DFT results

When a neutral Ge vacancy (site 1 of 2) in GeSi2N4 (Pm, monoclinic) (28-atom simulation cell) is calculated with GGA-PBE (remark: doubtful: the moment doesn't fit the electron count, so bands are partly filled on this k-mesh), the net spin magnetic moment per cell is 2.195 Bohr magnetons and the maximum local spin moment is 0.542 Bohr magnetons.

When a neutral Fe vacancy in Fe2Ni3 (R-3m, rhombohedral) (35-atom simulation cell) is calculated with GGA-PBE, the electronic density of states near the Fermi level (within about 0.4 eV) is 1.245 states/eV per atom, the spin polarization ratio near the Fermi energy is -52.65 %, the net spin magnetic moment per cell is 46.63 Bohr magnetons and the maximum local spin moment is 2.627 Bohr magnetons.

We ran GGA-PBEsol on a (100) slab of anti-K2NiF4-type Sr4Sb2O (slab thickness = 4.9 Å) and found that its average nearest-neighbor distance ⟨dNN⟩ is 2.777 angstrom, its height difference between the highest and lowest nuclei in the film is 3.122 angstrom and its separation of the closest pair of atoms is 2.467 angstrom.

We ran rev-vdW-DF2 on a two-dimensional structure of Ge2Si (I4/mmm, tetragonal) (4-layer-thick film) and found that its average nearest-neighbor distance ⟨dNN⟩ is 2.711 angstrom, its thickness between the outermost atoms is 18.83 angstrom and its mean interlayer d-spacing is 5.311 angstrom.

We ran GGA-PBE on W at the Mo position (next to 4 Mo and 8 Ru) in Mo3Ru5 (Pmm2, orthorhombic) (+3% in-plane biaxial strain, (001)-oriented (hexagonal parent {10-10}), doping level 1 in 12) and found that its electronic density of states near the Fermi level (within about 0.4 eV) is 1.008 states/eV per atom.

When TaNbTe8 (P422) is calculated with GGA-PBEsol (remark: doubtful: the cell and its end members may not have kept one structure), the formation energy referenced to the P4/mcc phases of TaTe4 and NbTe4 is -0.856 meV/atom.

When Al (Fm-3m) is calculated with GGA-PBE, the compression modulus is 77 GPa. In the lab, it shows a bulk modulus of 70 GPa (typical value).

When the (100) surface of ThFe2CSi (Cmcm) (7.7 Å film) is calculated with r2SCAN meta-GGA, the net magnetization is 0.39 Bohr magnetons per atom.

When a (100) slab of rutile TiO2 (slab thickness = 11.5 Å) is calculated with r2SCAN+rVV10, the ionization potential is 7.98 eV. Experiment gives TiO2 (P42/mnm) an ionisation energy of 8 eV ((110) face).

We ran GGA-PBEsol on orthorhombic NiGe (Pnma) and found that its electronic density of states near the Fermi level (within about 0.2 eV) is 0.295 states/eV per atom.

When Al2In2P2AsSb (Pm) is calculated with GGA-PBEsol, the E_f is -0.23 eV per atom.

We ran GGA-PBEsol on a slab cut parallel to the (001) plane of FeS2 (thickness t ≈ 8 Å) and found that its electron affinity is 4.48 eV.

When Ca4SnPbO8 (P2/m) is calculated with r2SCAN+rVV10 (remark: doubtful), the harmonic average of the effective mass of holes over crystal directions is 2.014 m₀.

We ran WC on the (010) surface of Mg2Hg2ZnTe5 (Cm) (4.5 Å film) and found that its electron affinity is 3.33 eV.

When a (001) slab of WMo2 (Fmmm, orthorhombic) (slab thickness = 20.0 Å) is calculated with GGA-PBEsol, the E_vac − EF is 4.66 eV.

When TiTa2Nb2N5 (I4/mmm) is calculated with GGA-PBEsol, the cell length a is 3.068 angstrom and the lattice parameter c is 21.83 angstrom.

When a neutral S vacancy (next to 3 Zr) in ZrSnS4 (P-3m1) (24-atom cell, from the pure elements) is calculated with r2SCAN+rVV10 (remark: doubtful: it includes the strain energy of another functional's geometry), the E_form is 4.09 eV.

When a (010) slab of CoPtSi2 (Pmc2_1, orthorhombic) (slab thickness = 11.8 Å) is calculated with GGA-PBEsol, the surface energy is 2.35 J m-2.

We ran r2SCAN meta-GGA on Mo3ReS5TeSe2 (Pm, monoclinic) (remark: doubtful: it includes the strain energy of another functional's geometry) and found that its E_f is -0.65 eV per atom.

We ran revPBE on a neutral In vacancy in InGaP2 (P3m1) (36-atom cell, from the pure elements) (remark: doubtful: it includes the strain energy of another functional's geometry) and found that its E_form is 2.88 eV.

We ran r2SCAN+D4 on a neutral Mg vacancy in MgZnO2 (P-4m2, tetragonal) (32 atoms per supercell, pure elements as reference) (remark: doubtful: it includes the strain energy of another functional's geometry) and found that its E_form is 8.99 eV.

We ran HSE06@PBE on C at the N position in a sheet of BN (x_C = 6.25%) and found that its calculated largest Eg near the Fermi energy is 3.575 eV, its calculated energy gap between occupied and unoccupied states is 2.016 eV, its net spin magnetic moment per cell is 1 Bohr magnetons and its maximum local spin moment is 0.188 Bohr magnetons.

When Zr at the Cr position in HfCr3N4 (Pm-3m, cubic) (1 in every 12 substituted) is calculated with GGA-PBEsol (remark: not the ground state), the spin polarization ratio near the Fermi energy is 34.27 % and the maximum local spin moment is 2.312 Bohr magnetons.

When Bi at the Mo position (next to 4 S and 2 Se) in a sheet of MoSSe (x_Bi = 25%) is calculated with SCAN, the E_vac − EF is 5.51 eV.

When Bi at the Ta position in TaWMoN3 (P3m1, trigonal) (1 in every 4 substituted) is calculated with PET-MAD-S 1.6 (machine-learned potential), the substitution energy E_sub is 6.21 eV.

When Ir2PtAl4 (C2/m, monoclinic) is calculated with MACE-MPA-0 (machine-learned potential), the G_Hill is 39.61 GPa, the E_Hill is 104.0 GPa and the largest normal-mode wavenumber at the simulation cell's Brillouin-zone center is 355.3 cm^-1.

We ran MACE-MPA-0 (machine-learned potential) on PdNiGe2 (P2_1/m, monoclinic) and found that its lowest ω_opt(Γ) (< 0 if imaginary) is 81.98 cm^-1.

We ran HSE06 hybrid DFT on a sheet of PtS2 (P-3m1) (4 layers) and found that its electron affinity is 4.84 eV.

When a sheet of δ-GaSe (P63mc) (2 layers) is calculated with HSE06+D3(BJ), the electron affinity is 3.60 eV. In the lab, GaSe (phase not stated) shows an electron affinity of 3.35 eV.

When a slab cut parallel to the (110) plane of LaSe (roughly 8 Å in thickness, outermost La sites occupied by Lu) is calculated with r2SCAN+SOC, the calculated band-gap energy is 0.00 eV.

When a neutral Te vacancy (3-fold site) in Ga2Te5 (I4/m, tetragonal) (28-atom simulation cell) is calculated with PBEsol+D3, the calculated largest Eg near the Fermi energy is 0.752 eV and the calculated energy gap between occupied and unoccupied states is 0.752 eV. As measured, Ga2Te5 (I4/m) has a smallest direct gap of 1.36 eV (film, optical absorption corrected for scattering).

When a neutral Ta-on-Li antisite in ferroelectric LiTaO3 (R3c) (40-atom cell) is calculated with WC, the net spin magnetic moment per cell is 1.999 Bohr magnetons and the maximum local spin moment is 0.726 Bohr magnetons.